Cd2 Hg1 S2 Te1 (P3m1) by DFT-LDA => volume 26.8 Å³ per atom
Cd1 Cl6 Ge2 (C2/m) by SCAN+rVV10 => volume 24.8 Å³ per atom
N2 Nb1 Ti1 Zr2 (Amm2) by r²SCAN => volume 14.5 Å³ per atom
Ca2 Pd1 Se1 (R-3m) by GGA-PBEsol => volume 24.9 Å³ per atom
Al1 H1 Na1 P1 (P6_3mc) by WC => volume 17.2 Å³ per atom
Hf1 S1 Se1 (P3m1), under 6 GPa by optB88-vdW => volume 21.1 Å³ per atom
Cu1 Sn2 (Fm-3m) by r2SCAN+rVV10 => volume 21.8 Å³ per atom
MgPtPdAu (Pmmm) by r2SCAN+D3(BJ)-ATM => volume 15.6 Å³ per atom
C3 Nb1 Ti1 W1 (P3m1) by r2SCAN+rVV10 => volume 10.5 Å³ per atom
ordered HgSe0.5S0.25Te0.25 (Pm) by DFT-LDA => volume 28.6 Å³ per atom
hcp iridium (P6_3/mmc), (11-20) plane strained biaxially by +1.2% by HSE => volume 14.3 Å³ per atom; vs experiment: unstrained Ir (Fm-3m): volume = 14.15 Å³/atom (diffraction)
Cs3 La3 S5 Te1 (Cm) by GGA-PBEsol => volume 33.1 Å³ per atom
Bi2 Hf3 P2 Ta1 (P3m1) by GGA-PBEsol => volume 20.3 Å³ per atom
Cs1 F6 In1 Zn1 (P312) by GGA-PBEsol => volume 19.1 Å³ per atom
titanium monotelluride (Pnma) by DFT-LDA => volume 20.4 Å³ per atom; vs experiment: TiTe (P63/mmc): volume = 20.34 Å³/atom (diffraction)
ordered Ba0.5Sr0.5Cd2InGa (Amm2) by GGA-PBEsol => volume 25.3 Å³ per atom
Mg6 S2 Se1 Te3 (Cm) by HSE => volume 28.5 Å³ per atom
Mg1 Se4 Tl2 (R-3m) by r2SCAN+D3(BJ) => volume 28.1 Å³ per atom
F6 Hg1 Rb2 (Fm-3m) by AM05 => volume 19.3 Å³ per atom
S1 Sc3 Se2 (Immm) by DFT-LDA => volume 18.5 Å³ per atom
ordered NbAs0.25P0.75 (C2), (001) plane strained biaxially by +1.5% by HSE => volume 16.4 Å³ per atom
Li2AgAs (P63/mmc) by HSE => volume 17.1 Å³ per atom
C1 In2 O1 Ti4 (P-3m1) by HISS => volume 14.3 Å³ per atom
Bi1 Ca1 (P6_3/mmc), (0001) plane strained biaxially by +1.6% by r2SCAN+SOC => volume 35.6 Å³ per atom
Cl1 F4 N1 O1 (I4cm), under 1.5 GPa by r2SCAN+D3(BJ)-ATM => volume 13.2 Å³ per atom
NiSi2 (Fm-3m), -0.75% biaxial strain in the (110) plane by GGA-PBEsol => volume 12.9 Å³ per atom; vs experiment: unstrained NiSi2 (Fm-3m): volume = 13.17 Å³/atom (diffraction)
Hg3 Pb1 Se3 Te1 (Cm) by r²SCAN => volume 30.9 Å³ per atom
Tl2Se (P-3m1) by HSE => volume 34.9 Å³ per atom
Cd1 I6 Sr2 (P-31m), under 4.5 GPa by r2SCAN+D3(BJ) => volume 35.5 Å³ per atom
C4 Hf1 Si2 W1 (P3m1) by rev-vdW-DF2 => volume 12.3 Å³ per atom
cesium magnesium iodide (P6_3/mmc) by PET-OMat-S (machine-learned potential) => volume 43.6 Å³ per atom
Ag2 Co1 In1 Pd1 (P3m1), (0001) plane strained biaxially by +0.8% by MACE-MPA-0 (machine-learned potential) => volume 18.8 Å³ per atom